First-principles data

Formula; Symmetry; System; Method; Remark; Result; lab value
ZrMoN2; P-6m2; (11-20) surface, 7.5 Å film; DFT (PBE); -; "average nearest-neighbor distance 2.110 Å; slab thickness between the outermost nuclei 6.148 Å; shortest interatomic distance 2.023 Å"; -
rhombohedral Bi; -; (11-20) slab, 4.6 Å thick; DFT (PBE); -; E_surf 0.23 J/m2; Bi (phase not stated): mean surface energy = 0.55 J/m² (523 K)
S3Se2Zn5; R3m; (11-20) slab, 3.9 Å thick; DFT (PBEsol); -; VBM depth below vacuum 6.02 eV; -
SrAg2 intermetallic; Imma; (110) slab, 4.0 Å thick; DFT (PBEsol); -; E_surf 0.84 J/m2; -
GeN4Si2; P2_1/m; neutral vacancy on the Ge sublattice (V(Ge)), vs. pure elements, 28 atoms/cell; SevenNet-l3i5 (machine-learned potential); -; defect formation energy 8.67 eV; -
HSi3; P-3m1; freestanding sheet, 1 layer thick; GLLB-SC; -; reciprocal of the direction-averaged inverse hole effective mass 0.233 m0; -
CdSSeZn; P3m1; Ga-for-Zn substitution (Ga(Zn)), 1 in every 9 substituted; DFT (PBE); -; "a-axis length 4.115 Å; unit-cell parameter c 6.826 Å; mean dopant–neighbour distance over the 4 closest atoms 2.562 Å; volumetric strain based on volume per atom 1.248 %"; -
LiAg2; P-3m1; -; PBE+D3; -; formation energy from the elements -0.11 eV per atom; -
ZrV2N3; P-3m1; (10-10) surface, 7.8 Å film; DFT (PBEsol); -; "average nearest-neighbor distance 1.966 Å; slab thickness between the outermost nuclei 6.672 Å; shortest interatomic distance 1.846 Å"; -
AlAsGaN; Pmm2; -; r2SCAN meta-GGA; -; electronic density of states near the Fermi level (within about 0.4 eV) 0.108 states/eV per atom; -
rutile HfO2; P42/mnm; -; CHGNet 0.3.0 (machine-learned potential); -; cell volume per atom 12.7 Å^3/atom; HfO2 (P21/c): volume = 11.53 Å³/atom (diffraction)
cadmium zinc sulfide (CdZnS2); R3m; (11-20) slab, 9.9 Å thick; DFT (PBE); doubtful: it includes the strain energy of another functional's geometry; E_surf 0.32 J/m2; -
In3GaN4; Cm; (010) surface, 8.7 Å film; PBEsol+D3(BJ); -; E_vac − E_CBM 4.81 eV; -
K2NaCl3; P-3m1; Hg substituting for Na, 1 in 4; DFT (PBE); -; "calculated widest gap in the density of states around EF 2.844 eV; calculated E_gap (HOMO-LUMO) 0.058 eV"; -
AgIn intermetallic; -; (100)-oriented slab, roughly 7 angstroms thick, using the ordered phase's crystallographic axes, outermost indium atoms replaced by gallium; DFT (PBE); -; work function Φ 4.30 eV; -
B2 BrCs; -; (110) slab, 15.0 Å thick; DFT (PBEsol); -; "average nearest-neighbor distance 3.636 Å; slab thickness between the outermost nuclei 11.94 Å; shortest interatomic distance 3.617 Å"; -
iron palladium silicide (FePdSi4); R-3m; Ni-for-Pd substitution (Ni(Pd)), 1 in every 4 substituted; MACE-MPA-0 (machine-learned potential); -; substitution energy E_sub -0.48 eV; -
quartz (O2Si); P3_221; (0001) slab, 5.4 Å thick; DFT (PBEsol); -; E_vac − E_CBM 4.83 eV; O2Si (phase not stated): electron affinity = 0.9 eV
3R-MoSe2; R3m; -; DFT-LDA; -; reciprocal of the direction-averaged inverse hole effective mass 0.888 m0; MoSe2 (P63/mmc): hole mass = 0.6 m_e (monolayer, 80 K, micro-ARPES)
copper selenide (CuSe); Pmmn; freestanding sheet, 1 layer thick; DFT-LDA; -; work function Φ 4.97 eV; -
Pb4SeTe5Zn2; Pm; P-for-Te substitution (P(Te)) (site 4 of 5), doped with 10% phosphorus; DFT (PBE); -; "a-axis length 7.669 Å; length of lattice vector b 4.414 Å; unit-cell parameter c 12.15 Å; mean dopant–neighbour distance over the 4 closest atoms 2.823 Å; volumetric strain based on volume per atom -3.395 %"; -
IrSn2; Fm-3m; (111) surface, 3.7 Å film; DFT-LDA; -; electronic density of states near the Fermi level (within about 0.2 eV) 0.412 states/eV per atom; -
scandium oxide (Sc2O3); R-3; -; HSEsol; -; calculated E_gap 5.90 eV; Sc2O3 (cubic, Ia-3): band gap = 6.0 eV
Ag2Mg4Ga2Se3S5; P1; -; PET-MAD-S 1.6 (machine-learned potential); -; "vt (polycrystal) 2.215 km/s; Debye temperature ΘD from the average sound velocity 259.1 K"; -
CN6Ti7; R-3m; -; SevenNet-l3i5 (machine-learned potential); -; "elastic constant C44 160.9 GPa; Voigt-Reuss-Hill Poisson ratio ν_VRH 0.278"; -
VSe2; P-3m1; -; vdW-DF; doubtful: it includes the strain energy of another functional's geometry; formation energy from the elements -0.59 eV per atom; -
gallium aluminum nitride (GaAlN2); Cm; neutral vacancy on the Ga sublattice (V(Ga)) (site 2 of 3), periodic cell with 36 atoms; r2SCAN meta-GGA; -; "calculated widest gap in the density of states around EF 2.109 eV; calculated E_gap (HOMO-LUMO) 0.421 eV"; -
magnesium zinc selenide (MgZnSe2); Cm; N-for-Se substitution (N(Se)) (site 3 of 4), doped with 12.5% nitrogen; DFT-LDA; -; "calculated widest gap in the density of states around EF 1.490 eV; calculated E_gap (HOMO-LUMO) 0.000 eV"; -
tantalum niobium nitride (TaNb3N4); C2; -; vdW-DF-cx; -; electronic density of states near the Fermi level (within about 0.4 eV) 0.105 states/eV per atom; -
orthorhombic PtSi; Pnma; (001) slab, 8.9 Å thick; DFT (PBEsol); -; "average nearest-neighbor distance 2.399 Å; slab thickness between the outermost nuclei 7.884 Å; shortest interatomic distance 2.369 Å"; -
rubidium thallium oxide (RbTlO); P4/nmm; (100) slab, 12.7 Å thick; DFT (PBEsol); -; E_surf 0.12 J/m2; -
SnPtSe4; C2/m; sheet, 2 layers; rev-vdW-DF2; -; E_vac − E_CBM 5.04 eV; -